Calculated properties

HfPdGe [F-43m], (100) surface / r2SCAN meta-GGA (remark: may be polar) / specific surface energy: 1.97 J/m²
Mo$_{3}$C$_{2}$ [No. 167], (01-12)-oriented surface / r2SCAN meta-GGA / work function: 3.74 eV
Hf$_{3}$CN [No. 12], (10-1)-oriented surface / r2SCAN meta-GGA / specific surface energy: 1.97 J/m²
Sm$_{2}$Zn(SO$_{4}$)$_{2}$(TeO$_{3}$)$_{2}$ [No. 2] / r2SCAN meta-GGA / ω$_{max}$(Γ) without LO-TO splitting: 1168 cm⁻¹ / wavenumber of the most intense Raman band in the 120–400 cm⁻¹ region: 183 cm⁻¹ / Raman efficiency of the most intense line between 120 and 400 cm⁻¹: 42.3 10⁻⁹ per cm and steradian / area of the most intense Raman band in the 120–400 cm⁻¹ range as a percentage of the full-spectrum area: 6 % / total Raman scattering efficiency in the 120–400 cm⁻¹ range (excluding LO modes): 128.2 10⁻⁹ per cm and steradian
Ca$_{2}$CuTaO$_{6}$ [No. 14] / r2SCAN+U with independent particles and r2SCAN+U's gap, at long wavelengths / IPA birefringence Δn(0) in the static limit: 0.050 / static refractive index in the independent-particle approximation: 2.82
ScAl$_{14}$N$_{15}$ [No. 36] / r2SCAN, for one domain at 0 K / absolute c-axis piezoelectric strain coefficient d$_{33}$: 6.7 pC/N
Fe$_{2}$Co$_{7}$Al$_{2}$B$_{8}$ [No. 71] / r2SCAN meta-GGA / elastic shear modulus: 150 GPa / Young's modulus (Y): 373 GPa
aluminium tantalate [No. 12], temperature: 300 / Boltzmann equation in PET-MAD, on a structure that the potential relaxed and DFT didn't / MLIP-BTE ⟨κ$_{lat}$⟩ at 300 K: 16.01 W/m-K / κ$_{L}$ along the highest-κ$_{L}$ direction (BTE, MLIP, 300 K): 21.44 W/m-K / lowest principal lattice thermal conductivity (LTC) at 300 K from a phonon BTE calculation with a machine learning potential (MLP): 12.95 W/m-K / ratio of maximum to minimum directional lattice thermal conductivity at 300 K from the Boltzmann transport equation with a machine learning interatomic potential: 1.66 / mean lattice contribution to the thermal conductivity at 300 K with all elements monoisotopic (Boltzmann equation, machine-learnt potential): 16.01 W/m-K / mean ratio of phonon linewidth to phonon frequency at 300 K from the Boltzmann equation with MLIP force constants: 1.47 % [experimental value: thermal conductivity = 3.9 W/(m K) (polycrystal, 94.5% dense, 298 K, laser flash with DSC heat capacity)]
La$_{3}$BiO$_{2}$Se [No. 160], (01-12)-oriented surface / r2SCAN+rVV10 / specific surface energy: 0.89 J/m²
Ba₃LaAlGeO₈ [P2₁/m, monoclinic] / HSE06 hybrid DFT / calculated bandgap energy: 5.56 eV
Co$_{3}$IrGa$_{4}$ [No. 229] / GGA-PBEsol (remark: the magnetic order is undecided) / largest site-resolved magnetic moment: 0.18 μB / spontaneous magnetization: 0.06 T / magnitude of the spin polarisation of the Fermi-level density of states: 28 % / magnetic energy difference ΔE = E$_{other}$ − E$_{FM}$ (lowest-energy other order): 0.0 meV per magnetic atom
W$_{5}$Pd$_{2}$Si$_{10}$Bi$_{2}$ [No. 139] / r2SCAN meta-GGA / crystal density: 10.34 g/cm³ / E$_{compound}$ − E$_{competing}$ phases: 121 meV/atom / cohesive energy: 5.43 eV per atom / DOS at E$_{F}$: 0.41 per eV per atom
CoNiSi4 [P4/mmm] / r2SCAN meta-GGA / r2SCAN square-wire resistivity ρ (w = 8 nm, T = 300 K, any SOC correction included): 23.4 μΩ-cm / electron momentum relaxation time at 300 K (Drude model): 22.6 fs / electrical resistivity due to phonon scattering at 77 K in the Ziman approximation, using r2SCAN with any correction for spin-orbit interaction: 0.50 μΩ-cm / intraband plasma energy at the r2SCAN level: 5.85 eV / r2SCAN phonon-limited temperature coefficient of resistivity α at 300 K with any correction for spin-orbit coupling: 0.429 % per K / ρ$_{max}$/ρ$_{min}$ over directions (r2SCAN, SOC-corrected where applicable): 1.14
Li4CuAgSb2 [I-42d], (102) surface / r2SCAN+rVV10 / specific surface energy: 0.70 J/m²
CuInCr$_{4}$S$_{8}$ [No. 216] / HSE06 hybrid DFT / calculated E$_{g}$^dir: 1.84 eV
Ca3LaY2Se2S3I2 [R3m] / r2SCAN+rVV10 / transparency bandwidth above the lowest plasmon energy: 0.02 eV / hyperbolic window width ΔE: 0.47 eV / CIELAB chroma: 11 / L*: 31 / CIELAB a*: 10 / b* (yellowness/blueness): -5
Hg$_{3}$Cd$_{2}$ZnP$_{12}$ [No. 20] / Meep, on r2SCAN+rVV10 with the gap of HSE06 / wire grid polarizer contrast ratio at 365 nm: 47.8 dB / transmittance of the wire-grid polariser at a wavelength of 365 nm: 59 %
Al2PN [I-42d] / r2SCAN meta-GGA / calculated E$_{g}$^dir: 2.05 eV
beta-aluminium titanate [No. 63] / r2SCAN meta-GGA / electronic dielectric constant: 3.85 / minimum optical phonon frequency at q = 0: 167 cm⁻¹ / ω$_{max}$(Γ) with LO–TO splitting: 957 cm⁻¹ / wavenumber of the lowest infrared-active vibration: 167 cm⁻¹ / zero-frequency birefringence: 1.89
hexagonal perovskite barium nickelate / r2SCAN+U+rVV10 / minimum energy separation to the next conduction band for states near the CBM: 0.00 eV / electron effective mass in the lightest direction: 1.19 m_0 / m*$_{e}$ along the heaviest axis: 3.09 m_0 / splitting between the spin-up and spin-down conduction band minima: 0.00 eV / vertical energy gap from the conduction band edge to the next band up: 0.28 eV / minimum splitting between the top two valence bands near the VBM: 0.00 eV
Ti$_{8}$O$_{13}$ [No. 148] / r2SCAN+U / calculated bandgap energy: 1.05 eV
NaNO [C2/m], gap: G0W0 / the Bethe-Salpeter equation (on r2SCAN's bands) / BSE binding energy of the lowest singlet exciton: 2.128 eV / splitting between the lowest singlet and the lowest bright exciton: 700 meV / splitting between the lowest singlet and the first non-dark singlet: 700 meV / exciton singlet–triplet splitting: 1319.7 meV
ZrOS [Pnma] / HSE06 with independent particles, at long wavelengths / HSE06 independent-particle birefringence in the long-wavelength limit: 0.066 / zero-frequency refractive index n(0) from HSE06 bands in the IPA: 2.67
Y2Mo4O15 [P21/c] / r2SCAN meta-GGA / total magnetic moment per atom: 0.00 Bohr magnetons per atom
Er$_{2}$HfS$_{5}$ [No. 12], temperature: 300 / r2SCAN+rVV10 / lattice thermal conductivity along [001] at 300 K obtained by solving the BTE with r2SCAN force constants: 5.94 W/m-K
SnS [P213] / r2SCAN+rVV10 / enthalpy of formation: -0.47 eV per atom [experimental value: SnS (Pnma): formation enthalpy = -100 kJ/mol (298 K)]
Al2MoO6 [P42/mnm] / r2SCAN+U with the gap of HSE06, with independent particles / film k at 248 nm: 1.60 / optical constant n of the film at a wavelength of 248 nm: 1.63
Hf$_{2}$(CN$_{2}$)F$_{6}$ [No. 132] / r2SCANh / total magnetic moment per atom: 0.00 Bohr magnetons per atom
Mg$_{4}$GeS$_{5}$ [No. 166] / r2SCAN meta-GGA / crystal density: 3.02 g/cm³ / E$_{compound}$ − E$_{competing}$ phases: 70 meV/atom / cohesive energy: 3.89 eV per atom
ThSn$_{2}$O$_{6}$ [No. 29] / r2SCAN meta-GGA / atomic volume: 13.0 Å^3/atom
Zr$_{2}$TiS$_{3}$Cl$_{3}$ [No. 13] / r2SCAN+rVV10 / largest site-resolved magnetic moment: 0.88 μB / spontaneous magnetization: 0.00 T / magnetic energy difference ΔE = E$_{other}$ − E$_{FM}$ (lowest-energy other order): -80 meV per magnetic atom
AgMg2ScSe4 [Cmmm] / r2SCAN+rVV10 / enthalpy of formation: -1.35 eV per atom